Calculated properties

| formula | symmetry | case | functional | remark | result | lab value |
|---|---|---|---|---|---|---|
| La₆C₂BiSb | Fm-3m, cubic | - | PBEsol | - | K0 68 GPa | - |
| Al₄CoRh₃ | P4/mmm, tetragonal | - | r²SCAN | - | mean density of states in a window of roughly ±0.4 eV centred on EF 0.246 states/eV per atom; DOS spin polarization near EF 23.83 %; maximum local spin moment 0.701 μ_B | - |
| Ta₂Li₂Se₃S | P3m1, trigonal | substitutional P on the Se site (PSe) (site 3 of 3), 1 in 12 | LDA | doubtful: it includes the strain energy of another functional's geometry | substitution energy E_sub 0.74 eV | - |
| cubic perovskite MgRbCl₃ | - | - | HSE06 | - | unit-cell edge length a 5.025 Å | - |
| Bi₂VZr₃Hf₃ | P31m, trigonal | neutral native vanadium interstitial, 27-atom cell, from the pure elements | r²SCAN | - | defect formation energy 2.72 eV | - |
| Sc₈P₃Te₃S | R-3m, rhombohedral | - | HSE12 | - | mean density of states in a window of roughly ±0.4 eV centred on EF 0.345 states/eV per atom | - |
| Zr₂Hf₄C₅ | R-3m, rhombohedral | substitutional vanadium on the Hf site (site 1 of 2), 1 in 12 | r²SCAN | - | unit-cell edge length a 3.579 Å; lattice constant c 42.89 Å; average nearest-neighbor distance at the 4-coordinate dopant site 2.015 Å; relative change in mean atomic volume -1.860 % | - |
| AlFeGd₃S₇ | P6₃, hexagonal | - | ωB97X | - | maximum local spin moment 6.846 μ_B | - |
| Cs3HSe2O8 | C2/m | - | HSE06 | - | heat of formation -1.29 eV atom⁻¹ | - |
| LiO | P4₂/mnm, tetragonal | - | r²SCAN | - | V/N 9.5 A^3/atom | LiO (P63/mmc): volume = 8.37 Å³/atom (diffraction) |
| SrSbO₂Cl | P2₁/m, monoclinic | - | r²SCAN+rVV10 | - | V/N 20.9 A^3/atom | - |
| GaIn₄As₃Sb₂ | R3m, rhombohedral | substitutional Ge on the As site (GeAs) (site 3 of 3), 1 in 12 | HSE06 | - | calculated energy of the lowest unoccupied state relative to the highest occupied state 0.000 eV | - |
| H₂MgHgO₂F₂ | Pm, monoclinic | - | PBEsol | - | V/N 10.5 A^3/atom | - |
| AlGdO₃ perovskite(100) slab | Pnma, orthorhombic | 10.6 Å film | rigid-ion Morse (force field) | - | γ_surf 1.63 J/m^2 | - |
| IrBaAs₂ | - | (001)-oriented film, about 11 Å thick (on the ordered crystal's own axes), with Ru for the outermost Ir | PBEsol | - | avg. NN distance rNN 2.658 Å; out-of-plane distance between the outermost atoms 9.106 Å; nearest-neighbor distance between a substituted site and the rest of the film 2.348 Å | - |
| Y2STeSe | Cm | - | HSE06+D3(BJ) | - | calculated band gap 2.24 eV | - |